Simulation summary

At the GGA-PBEsol level, TiTaVCo$_3$Sn$_2$Bi [#8] shows a mass density of 9.91 g cm⁻³ and an E$_{hull}$ (compound itself excluded from the hull) of 55 meV per atom.
At the HSEsol level, Ag$_{16}$Mg$_7$PdSi$_8$Se$_{32}$ [#111] shows a calculated electronic band gap E$_g$ with SOC included of 0.72 eV, a mass density of 5.05 g cm⁻³ and an E$_{hull}$ (compound itself excluded from the hull) of 46 meV per atom.
At the r2SCAN meta-GGA level, In$_2$Ti$_4$N$_3$ [#166] shows a mass density of 6.49 g cm⁻³, an E$_{hull}$ (compound itself excluded from the hull) of 31 meV per atom, a cohesion energy of 5.59 eV atom⁻¹ and a DOS(E$_F$) of 0.37 per eV per atom.
At the r²SCAN+U level, Ni$_6$SiO$_8$ [#225] shows an E$_{form}$ of -1.6 eV atom⁻¹.
According to r²SCAN+rVV10, Tl4HfS4 [P21/c] has an E$_{form}$ of -0.9 eV atom⁻¹.
According to r²SCAN+rVV10, TlIn$_3$P$_4$ [#121] has a shear modulus of 32 GPa and an elastic modulus of 83 GPa.
According to r2SCAN meta-GGA, CsMg4As3 [P4/mmm] has an average volume per atom of 27 Å3/atom.
At the r2SCAN meta-GGA level, BiIr₄O₁₄Pb₃ [C2/m] shows a shear modulus of 85 GPa and an elastic modulus of 218 GPa.
According to r²SCAN+rVV10, Gd$_3$NTe$_3$ [#14] has a mass density of 7.17 g cm⁻³, an E$_{hull}$ (compound itself excluded from the hull) of -5 meV per atom and a cohesion energy of 5.34 eV atom⁻¹.
At the r2SCAN meta-GGA level, Ti$_7$Ir$_6$Pt$_3$N$_3$ [#221] shows a net magnetization of 0.0 μB per atom.
According to r2SCAN meta-GGA, Ti$_3$N$_2$Cl$_2$ [#166] has a shear modulus of 32 GPa and an elastic modulus of 80 GPa.
At the r2SCAN meta-GGA level, the (331) surface of Nb7MoCo8Sn8 [F-43m] (no spin) shows an E$_{surf}$ of 2.2 J/m2.
At the r2SCAN meta-GGA level, KTlZn$_2$(BO$_3$)$_2$ [#2] shows a net magnetization of 0.0 μB per atom.
At the r2SCAN meta-GGA level, HfWC$_2$ [#160] shows an E$_{form}$ of -0.6 eV atom⁻¹.
According to HSE06 hybrid DFT, GaAlTe$_2$ [#160] has a calculated VBM–CBM gap of 1.6 eV.
At the r2SCAN meta-GGA level, stibiotantalite (TaSbO$_4$) shows an average volume per atom of 14 Å3/atom. Experimentally, TaSbO4 (Pnna) has a volume of 13.37 Å³/atom (diffraction).
At the r2SCAN meta-GGA level, Sn(PO$_4$)F·H$_2$O [#14] shows a calculated VBM–CBM gap of 4.6 eV.
According to r2SCAN meta-GGA, Co3CdN [Pm-3m] has a net magnetization of 0.8 μB per atom.
At the r2SCAN meta-GGA level, Ni$_2$PtGa$_3$ [#191] shows an average volume per atom of 15 Å3/atom.
At the r2SCAN meta-GGA level, the Mg$_2$SnGeP$_4$ (100) surface [#82] shows a non-dissociative H$_2$ adsorption energy with the r2SCAN functional of -0.10 eV.
At the TASK level, Na$_2$Ba$_3$Ca$_5$B$_6$N$_{12}$ [#2] shows a calculated TASK band gap indirectness (E$_{dir}$ − E$_g$) of 0.09 eV.
According to r2SCAN meta-GGA, Y2Ni17 [R-3m] has an average volume per atom of 12 Å3/atom.
At the HSE06 with spin-orbit coupling level, rock-salt tin telluride [#225] shows a ΔE$_g$ (smallest vertical gap minus band gap, HSE06 with SOC) of 0.00 eV and a HSE06 energy gap without minus with spin-orbit interaction of 0.11 eV.
According to r2SCAN meta-GGA, Ni8Zn3GeSi12 [Imm2] has a K$_0$ of 160 GPa.
At the r2SCAN meta-GGA level, the Ca$_6$IrCu$_5$As$_6$ (11-23) surface [#189] shows an E$_{surf}$ of 1.0 J/m2.
At the r²SCAN+rVV10 level, Sr$_2$Mg$_{12}$Mn$_4$Rh$_9$Pd$_8$ [#164] shows a site magnetic moment (max.) of 3.89 Bohr magnetons, a magnetic polarization J of 0.00 T, a magnitude of the spin polarization at the Fermi level of 0.00 % and an energetic preference for ferromagnetism over the lowest-lying alternative ordering of -30 meV per magnetic atom.
At the r2SCAN meta-GGA level, the CsTe$_2$O$_6$ (0001) surface [#166] shows an E$_{surf}$ of 0.7 J/m2.
At the r2SCAN meta-GGA level, Ni$_6$Sn$_2$Si [#189] shows a net magnetization of 0.0 μB per atom.
At the r2SCAN meta-GGA level, AcVO$_4$ [#64] shows a mass density of 5.83 g cm⁻³, an E$_{hull}$ (compound itself excluded from the hull) of 28 meV per atom and a cohesion energy of 6.53 eV atom⁻¹.
According to HSE06 hybrid DFT, BaNb$_2$O$_6$ (barium metaniobate) [#70] has a net magnetization of 0.0 μB per atom.
At the r2SCAN meta-GGA level, TiSi$_2$O$_6$ [#96] shows a mass density of 2.18 g cm⁻³, an E$_{hull}$ (compound itself excluded from the hull) of 70 meV per atom and a cohesion energy of 6.50 eV atom⁻¹.
According to r2SCAN meta-GGA, ZnAl2SiN4 [I-42m] has a shear modulus of 130 GPa and an elastic modulus of 325 GPa.